Simulation summary

At the optB88-vdW level, ZrHf2S2Se4 (space group P-3m1) shows a lowest optical phonon frequency at Γ (imaginary shown as negative) of 23.23 cm-1. According to r2SCAN+SOC, Ga2Al2P3Bi (space group P3m1) has a cell volume per atom of 23 Å^3/atom. According to r2SCAN+D3(BJ), 2H-tin disulfide (remark: doubtful: two programs disagree under rev-vdW-DF2) has a c-axis component of the lattice thermal conductivity tensor at 300 K of 2.325 W m-1 K-1. Measurements on SnS2 (P-3m1) find a thermal conductivity of 3.45 W/(m K) (nanostructure, 16 nm, in the basal plane, 295 K, microfabricated thermoelectric measurement platform). At the SOGGA level, cubic Zn2VO4 (space group Fd-3m) shows a maximum spin magnetic moment on a single atom of 0.962 Bohr magnetons. At the PBEsol level, trigonal Hg2Zn (space group P-3m1) (remark: without LO-TO splitting) shows a maximum zone-center phonon frequency (no LO-TO splitting) of 157 cm-1. At the r2SCAN level, cubic LiAg (space group Fd-3m) shows a density of electronic states g(E) within roughly 0.2 eV on either side of the Fermi level of 0.314 states/eV per atom. According to HSE06, ZrSi2 (space group Cmcm) (-1.5% uniaxial strain along [100]) has a lowest optical phonon frequency at Γ (imaginary shown as negative) of 156.9 cm-1. At the r2SCAN level, tetragonal Pt2CdGa (space group P4/mmm) shows an incompressibility of 172 GPa. At the LDA level, PtCdAg2 (space group P-6m2) shows an E_f of 0.0 eV/atom. At the HSE06 level, cubic CaCu5 (space group F-43m) (remark: doubtful: it includes the strain energy of another functional's geometry) shows an E_f of 0.0 eV/atom. At the PBEsol level, orthorhombic nickel arsenic sulfide (space group Pmn21) shows a cell volume per atom of 15 Å^3/atom. When NiAsS (P213) is measured, the volume is 15.28 Å³/atom (diffraction). At the PBEsol level, La2PtCu (space group Amm2) (-1.2% biaxial strain in the (100) plane) shows a cell volume per atom of 24 Å^3/atom. At the SevenNet-0 (machine-learned potential) level, ScAg3As2O8 (space group C2/m) (at 6 GPa) shows a lowest optical phonon frequency at Γ (imaginary shown as negative) of -41.48 cm-1. At the rMS-RPBEl level, tetragonal Ti2Cu4Ni2B (space group I4/mmm) (remark: doubtful: it includes the strain energy of another functional's geometry) shows an E_f of 0.0 eV/atom. According to HSE06, tetragonal LaRhGe3 (space group I4mm) has a lowest optical phonon frequency at Γ (imaginary shown as negative) of 105.2 cm-1. At the LDA level, orthorhombic Zn2In (space group Cmcm) shows a density of electronic states g(E) within roughly 0.2 eV on either side of the Fermi level of 0.315 states/eV per atom.